First-principles data

Task: estimate the DFT-PBEsol result for D0a NbNi3 (-0.75% biaxial strain parallel to (001)).
Answer: volume 11.8 A^3/atom
Experiment gives unstrained NbNi3 (Pmmn) a volume of 12.44 Å³/atom (diffraction).

Task: estimate the DFT-r2SCAN result for ordered Mo0.5W0.5Sb in P-3m1.
Answer: net magnetization 0.00 Bohr magnetons per atom

Q: What does SevenNet-l3i5 (machine-learned potential) give for CsSbP2 in Fd-3m (remark: without LO-TO splitting)?
A: The highest Γ-point phonon frequency is 341 cm-1.

Q: What does DFT-PBEsol give for CdHgTe2 in Pmc21 (+3.6% uniaxial strain along [100], other dimensions held)?
A: The strain energy per atom is 7.587 meV per atom and the uniaxial stress σ (positive in tension) is 2.026 GPa.

Task: estimate the DFT-PBE result for Ga2AlAs3 in P3m1.
Answer: volume 23.7 A^3/atom

Task: estimate the GW (G0W0 from PBE) result for wurtzite MgTe in P63mc (+2% biaxial strain in the (11-20) plane).
Answer: theoretical Eg^dir 3.502 eV
Measurements on unstrained MgTe (β, wurtzite, P63mc) find a band gap of 3.49 eV (direct).

Task: estimate the DFT-PBE result for Y2Fe3GeSi in Pmma.
Answer: theoretical band gap on the k-point mesh, which may exceed the true gap (0 if below 0.1 eV) 0.00 eV

Task: estimate the TPSS result for CdTiNSb in P3m1.
Answer: orientationally averaged effective hole mass (harmonic average) 0.984 mₑ

Task: estimate the DFT-PBE result for ordered Sc0.75Al0.25N in Cmmm (-1.6% biaxial strain parallel to (001)) (remark: doubtful: the gap is so narrow that the bands may be crossed or inverted).
Answer: theoretical Eg^dir 0.125 eV

Task: estimate the DFT (LDA) result for ZrPtSe4 in P2/m (at p = 8 GPa).
Answer: theoretical bandgap energy 0.00 eV

Task: estimate the MACE-MPA-0 (machine-learned potential) result for NbO2 in Pa-3.
Answer: longitudinal acoustic velocity (polycrystalline average) 7.322 km/s, polycrystalline transverse sound velocity 3.111 km/s and elastic Debye temperature θD 467.5 K
When NbO2 (low-temperature phase (distorted rutile), I41/a) is measured, the Debye temperature is 596 K (from elastic constants). When NbO2 (tetragonal, I41/a) is measured, the longitudinal speed of sound is 7.832 km/s (296 K, Hill average from single-crystal constants, ultrasonic pulse) and the transverse speed of sound is 4.041 km/s (296 K, Hill average from single-crystal constants, ultrasonic pulse).

Task: estimate the MACE-MPA-0 (machine-learned potential) result for TaRu in P4/mmm (-2% biaxial strain parallel to (001)).
Answer: strain energy per atom 16.32 meV per atom and avg. in-plane stress (+ = tension) -8.413 GPa

Task: estimate the Stillinger-Weber (force field) result for ordered Hg0.5Cd0.5Se0.25S0.25Te0.5 in Pmm2.
Answer: lowest q = 0 optical phonon frequency ν_opt (minus sign if imaginary) 29.16 cm-1

Q: What does DFT-PBEsol give for PtIn2 in Fm-3m?
A: The theoretical bandgap energy is 0.00 eV.

Q: What does DFT (LDA) give for ordered Sc0.75In0.25N in Pmmm?
A: The theoretical Eg^dir is 0.608 eV.

Task: estimate the DFT-PBEsol result for LiMgC12 in P6/mmm (remark: doubtful: it includes the strain energy of another functional's geometry).
Answer: enthalpy of formation 0.18 eV per atom